Computed values

Formula & Space group & System & Method & Remark & Result & measured \\
\hline
Mo₂W & Fmmm & uniaxial [001] strain of +2%, laterally clamped & DFT (PBEsol) & - & avg. NN distance rNN 2.718 Å; d_min(W–first shell) 2.718 Å; distance from W to its farthest first-shell neighbor 2.760 Å & - \\
SnCd₄SiO₈ & F-43m & - & PBE+D3(BJ) & - & mean atomic volume 13.1 Å³ per atom & - \\
Al₈Te₄Se₃S & P3m1 & (0001)-plane biaxial strain: -2.4% & r2SCAN+D3(BJ) & - & mean atomic volume 26.5 Å³ per atom & - \\
Cr2Te3 & R-3 & +2.4% uniaxial strain along [0001] & hybrid DFT (HSE06) & - & largest on-site spin moment 3.185 Bohr magnetons & Cr2Te3 (P-31c): ordered moment = 2.78 μB (for Cr, the largest of three Cr sites, by neutron scattering, on a single crystal) \\
TiHfMg₄Se₈ & P222₁ & - & DFT (r2SCAN) & - & formation enthalpy -1.40 eV atom⁻¹ & - \\
monoclinic WZnO₄ & - & +3% [100]/[010] shear strain & DFT (PBEsol) & doubtful & hole effective mass mh* harmonically averaged over directions 1.087 m_e & - \\
Al₂ScIn₂N₅ & R3m & - & PET-OMat-S (machine-learned potential) & without LO-TO splitting & top zone-centre optical mode 770 cm-1 & - \\
β-Sn3N4 & P63/m & - & PET-OMat-S (machine-learned potential) & - & bulk elastic modulus 110 GPa & Sn3N4 (γ, spinel, Fd-3m): bulk modulus = 149 GPa (equation of state) \\
Ni3Zn & Pm-3m & - & r2SCAN+rVV10 & - & density of electronic states g(E) within roughly 0.2 eV on either side of the Fermi level 0.681 states/eV per atom; average Fermi velocity 3.396 10⁵ m/s; spin polarization near the Fermi level -58.44 %; largest on-site spin moment 0.501 Bohr magnetons & - \\
GaScB₂N₄ & P-42m & +1.6% strain applied along the [110] axis & SCAN & - & mean atomic volume 9.1 Å³ per atom & - \\
Pb2ZrGeO6 & Amm2 & -1.2% biaxial strain in the (100) plane & DFT (PBEsol) & - & E_strain 1.871 meV per atom; mean in-plane normal stress in the tension-positive convention -1.630 GPa & - \\
MoIn & Pm-3m & - & DFT (PBE) & - & theoretical band gap 0.00 eV & - \\
ZrS2 & - & sheet, on the lattice of PtS2 & DFT (r2SCAN) & - & E_vac − E_CBM 5.45 eV & - \\
FeMn₃Si₄ & R3 & - & optB88-vdW & - & density of electronic states g(E) within roughly 0.2 eV on either side of the Fermi level 0.757 states/eV per atom; spin polarization near the Fermi level -44.66 %; largest on-site spin moment 0.779 Bohr magnetons & - \\
Ba2BiNbO6 & Amm2 & - & DFT (PBEsol) & doubtful & hole effective mass mh* harmonically averaged over directions 0.280 m_e & - \\
1T-TiS₂ & - & (0001) in-plane biaxial strain of +2%, no out-of-plane cell relaxation & rev-vdW-DF2 & - & theoretical band gap 0.00 eV & unstrained TiS2 (1T, P-3m1): band gap = 0.17 eV \\
VSi₅C₆ & P3m1 & moments aligned ferromagnetically & DFT (PBEsol) & - & density of electronic states g(E) within roughly 0.4 eV on either side of the Fermi level 0.173 states/eV per atom; spin polarization near the Fermi level 4.49 %; largest on-site spin moment 0.399 Bohr magnetons & - \\
TiSi3O8 & Immm & - & SevenNet-l3i5+D3(BJ) (machine-learned potential) & - & mean atomic volume 8.5 Å³ per atom & - \\
InGa₅P₆ & P3m1 & with the lattice vectors of Ga₅InAs₆ & DFT (PBEsol) & - & hole effective mass mh* harmonically averaged over directions 0.145 m_e & - \\
ordered CdS₀.₅Se₀.₅ & Cm & - & HSE06@PBE & - & theoretical Eg (direct) 1.585 eV & - \\
Sn₇Se₆Te & C2/m & - & DFT-LDA & - & mean atomic volume 26.3 Å³ per atom & - \\
W₃C & Pnma & (010)-plane biaxial strain: -1.6% & DFT (r2SCAN) & - & distance from W to its farthest first-shell neighbor 2.210 Å; lattice strain perpendicular to the (010) planes 1.593 % & - \\
MnP & P63/mmc & - & DFT (r2SCAN) & not the ground state & mean atomic volume 14.0 Å³ per atom & MnP (Pnma): volume = 12.34 Å³/atom (diffraction) \\
ordered InP₀.₂Sb₀.₈ & R3m & - & DFT (PBE) & - & formation enthalpy -0.11 eV atom⁻¹ & - \\
RuSrBaO₄ & I4mm & (001)-plane biaxial strain: +2% & PET-MAD-S 1.6 (machine-learned potential) & - & E_strain 9.572 meV per atom; mean in-plane normal stress in the tension-positive convention 5.130 GPa & - \\
ordered GaP₀.₅As₀.₅ & P-4m2 & - & GFN1-xTB (tight binding) & - & mean atomic volume 23.2 Å³ per atom & - \\
phenacite-type Ge₃N₄ & - & +1.5% strain applied along the [1-100] axis & DFT (PBEsol) & - & mean atomic volume 12.4 Å³ per atom & - \\
VBiSe₄ & P-6m2 & - & PBE+D3(BJ) & - & density of electronic states g(E) within roughly 0.2 eV on either side of the Fermi level 0.536 states/eV per atom; spin polarization near the Fermi level -10.93 %; largest on-site spin moment 0.954 Bohr magnetons & - \\
rock-salt HfC & Fm-3m & - & DFT (PBE) & - & mean atomic volume 12.6 Å³ per atom & - \\
GaAlAg₂Se₄ & Ama2 & - & DFT (PBE) & - & crystal density 5.043 g/cc; avg. NN distance rNN 2.457 Å; a-axis length 8.398 Å; b 8.497 Å; c-axis lattice parameter 11.60 Å & - \\
CuNd₂O₄ & I4/mmm & (001)-plane biaxial strain: -0.75% & DFT (r2SCAN) & - & net magnetization 0.82 μB per atom & - \\
Mg2ZrTiO6 & P4/mmm & - & rigid-ion Morse (force field) & - & mean atomic volume 12.5 Å³ per atom & - \\